Simulation summary

With r2SCAN, we obtain for BaLaAgS3 in Cmcm (+3% uniaxial strain along [001]) a strain energy of 5.064 meV atom⁻¹ and a uniaxial stress (tension positive) of 1.993 GPa.
Calculations on rhombohedral SbCoF<sub>6</sub> in #148 with PBEsol+SOC yield a net magnetization of 0.34 μB per atom.
With v2-sregTM, we obtain for triclinic NbSe<sub>2</sub>IBr in #2 a calculated E<sub>g</sub>^dir of 1.091 eV.
Calculations on orthorhombic BiAgRb<sub>2</sub> in #63 with r2SCAN yield a lowest q = 0 optical phonon frequency ν<sub>opt</sub> (minus sign if imaginary) of 26.89 cm-1.
Calculations on orthorhombic MoRuTi<sub>2</sub>N<sub>2</sub> in #44 with HSE06 yield an electronic density of states near the Fermi level (within about 0.2 eV) of 0.236 states/eV per atom.
With DD-RSH-CAM, we obtain for SrO2 in C2/c (-2.25% biaxial strain in the (001) plane, other dimensions held) a calculated E<sub>g</sub>^dir of 7.839 eV.
With PBEsol, we obtain for cubic Fe<sub>3</sub>O<sub>4</sub> (remark: doubtful) a V/N of 9.3 Å^3/atom. In the lab, it shows a volume of 10.57 Å³/atom (diffraction).
Calculations on trigonal Mn<sub>3</sub>Mg<sub>3</sub>Se<sub>4</sub>Te<sub>2</sub> in #156 (under biaxial strain of +3% in the (0001) plane, other dimensions fixed) with r2SCAN (remark: not the ground state) yield a maximum spin magnetic moment on a single atom of 4.578 μ_B, a strain energy of 16.02 meV atom⁻¹ and a ⟨σ<sub>∥</sub>⟩ (tension positive) of 2.865 GPa.